Computed values

With DFT-PBE, we obtain for ordered Zr0.5Ti0.5Si [No. 31] a V/N of 16.4 Å³ per atom.
With PET-MAD-S 1.6 (machine-learned potential), we obtain for Al2In2P2SbAs [No. 6] a V/N of 25.8 Å³ per atom.
With EAM (force field), we obtain for AlMg [No. 10] a V/N of 19.2 Å³ per atom.
Calculations on hcp silver [No. 194] with MEAM (force field) yield a V/N of 16.9 Å³ per atom. Measurements on it find a volume of 17.81 Å³/atom (diffraction).
With DFT-PBE, we obtain for SnPbGe2 [P3m1] a V/N of 31.4 Å³ per atom.
Calculations on HfSi4C5 [No. 44] with GFN1-xTB (tight binding) yield a V/N of 12.2 Å³ per atom.
Calculations on Li2TaSbO6 [R-3] with DFT-PBE yield a V/N of 10.8 Å³ per atom.
With SevenNet-l3i5 (machine-learned potential), we obtain for Al2CuAg2 [No. 71] a V/N of 15.9 Å³ per atom.
Calculations on CoIrSi2 [No. 4] with PET-OMAD-S (machine-learned potential) yield a V/N of 12.0 Å³ per atom.
Calculations on LaYO3 [P-3m1] with DFT-PBEsol yield a V/N of 14.6 Å³ per atom.
Calculations on CdZnNi4O8 [No. 82] with DFT-PBEsol yield a V/N of 10.2 Å³ per atom.
With DFT-PBEsol, we obtain for MgGa2SnN4 [Pm] a V/N of 12.6 Å³ per atom.
With DFT-PBEsol, we obtain for ordered Al0.5Ga1.5O3 [No. 8] a V/N of 10.2 Å³ per atom.
Calculations on MoOS [No. 216] with DFT-PBE yield a V/N of 14.1 Å³ per atom.
Calculations on Sb2O2BrI [No. 99] with PBE+D3(BJ) yield a V/N of 21.3 Å³ per atom.
With DFT-r2SCAN, we obtain for Sn2GeSiO8 [P2/m] a V/N of 10.3 Å³ per atom.